Task: estimate the B3LYP result for the In_Mo defect in WMoS2Se2 [P3m1] (on 1 of 4 sublattice sites) (remark: doubtful: the moment doesn't fit the electron count, so bands are partly filled on this k-mesh).
Answer: calculated maximum bandgap in the neighbourhood of the Fermi energy 0.343 eV, calculated energy gap between occupied and unoccupied states 0.000 eV, net magnetic moment of the simulation cell (spin only) 1.5 Bohr magnetons and largest single-site spin moment (m_max) 0.249 Bohr magnetons
Measurements on WMoS2Se2 (alloy, P63/mmc) find an optical gap of 1.74 eV (nanostructure, UV-Vis absorbance).